Computed values

| Compound | Symmetry | Functional | V/N [Å^3/atom] | experiment |
|---|---|---|---|---|
| UAu2Bi7 | P4/nmm | r²SCAN | 30.3 | - |
| SnOsZrMg | No. 216 | r²SCAN | 17.9 | - |
| ordered AgIn0.5Ga0.5S2 | No. 82 | r2SCANh | 23.0 | - |
| ordered ScSI0.5Cl0.5 | No. 25 | r2SCAN+D3 | 26.1 | - |
| HfCoNi2 | P63/mmc | r²SCAN | 12.6 | - |
| Fe2InSe2 | C2/m | r²SCAN | 21.2 | - |
| NiLi2Ge | No. 166 | r²SCAN | 12.5 | - |
| TlBeBr4 | P-3 | r2SCAN+rVV10 | 27.8 | - |
| M'-TaDyO4 | - | r²SCAN | 12.2 | volume 12.36 Å³/atom (diffraction) |
| SnK4Se4 | No. 114 | PBE | 36.5 | - |
| BaCuZnAs2 | P4/nmm | r²SCAN | 22.0 | - |
| MnNiSi | P-62m | PBE | 12.1 | - |